Computed values

Task: estimate the EAM (force field) result for CuNi2Co2 (space group P-3m1) (remark: without LO-TO splitting).
Answer: highest Γ-point phonon frequency 299 1/cm

Task: estimate the HSE06 result for MoSi2 (space group Pnma).
Answer: mean density of states in a window of roughly ±0.4 eV centred on E_F 0.054 states/eV per atom

Q: What does PBEsol give for a Pd-for-Au substitution (site 1 of 2) in Sn2CuAu (space group P-1) (1 in 6)?
A: The energy of substitution is -0.69 eV.

When HfGeO4 (I41/a) is measured, the volume is 10.34 Å³/atom (diffraction).
Task: estimate the r²SCAN result for HfGeO4 (space group P4/nbm).
Answer: volume per atom 10.2 Å^3/atom